## ordered HfSn0.5Ge0.5O4 (C2/m), neutral Hf vacancy, 36-atom cell, μi = μi(pure element)
LAK results
remark: doubtful: it includes the strain energy of another functional's geometry
defect formation energy: 17.45 eV

## Ca4In3 (R-3), (10-10) facet, slab thickness = 8.3 Å
DFT (PBEsol) results
work function φ: 3.21 eV

## ordered Ti5Al0.5Ga0.5 (C2/m)
DFT (r2SCAN) results
cell volume per atom: 16.7 Å^3/atom

## CrNiGe (Cmcm)
DFT (LDA) results
electronic DOS in a window of about ±0.4 eV centered on the Fermi energy: 0.659 states/eV per atom
maximum atom-resolved spin moment: 2.595 μ_B

## HfMoSn2Se8 (C2/m)
HSE12s results
remark: not the ground state
computed VBM–CBM gap: 0.00 eV

## Ba2Au5Sb2As (P-4m2)
hybrid DFT (HSE06) results
remark: doubtful: it includes the strain energy of another functional's geometry
ΔH_mix relative to Ba2Au5As3 (P-4m2) and Ba2Au5Sb3 (P-4m2): -33.49 meV atom⁻¹

## Mn2Ge (I4/mmm)
DFT (LDA) results
electronic DOS in a window of about ±0.4 eV centered on the Fermi energy: 1.113 states/eV per atom
near-EF spin polarization: 11.34 %
maximum atom-resolved spin moment: 2.055 μ_B

## Sc3MnNi6Cu6 (R3)
PET-OMat-S (machine-learned potential) results
heat of formation: -0.22 eV atom⁻¹

## FePtMn6 (P-6m2)
DFT (PBEsol) results
heat of formation: -0.10 eV atom⁻¹

## Ca2Ir2GaSi (P4mm)
GAM results
electronic DOS in a window of about ±0.4 eV centered on the Fermi energy: 0.458 states/eV per atom

## SrGa2Al (Pnma), (001) facet, slab thickness = 11.4 Å
r2SCAN+SOC results
remark: doubtful: it includes the strain energy of another functional's geometry
surface energy γ: 0.86 J m⁻²

## La2SbTe3 (P4/nmm), (100) surface, 8.8 Å film
sX-LDA results
computed VBM–CBM gap: 0.37 eV

## Pd4AgO8 (C2/m)
r2SCAN+rVV10 results
remark: doubtful: it includes the strain energy of another functional's geometry
heat of formation: -0.41 eV atom⁻¹

## delafossite AgInO2 (R-3m)
DFT (r2SCAN) results
lattice parameter a: 3.290 Å
c-axis length: 18.96 Å
density ρ: 7.138 g/cc
mean nearest-neighbour distance: 2.108 Å
shortest nearest-neighbor distance: 2.082 Å
lab value: a = 3.276, c = 18.875 Å (3-layer polytype, powder X-ray diffraction)

## monoclinic WP2, substitutional Cd impurity at the W site, 1 out of 12
r2SCAN+SOC results
electronic DOS in a window of about ±0.4 eV centered on the Fermi energy: 0.296 states/eV per atom

## ordered Sn0.4Si0.2Ge0.4 (C2/m), (010) facet, slab thickness = 3.8 Å
DFT (r2SCAN) results
remark: doubtful
electronic DOS in a window of about ±0.2 eV centered on the Fermi energy: 0.506 states/eV per atom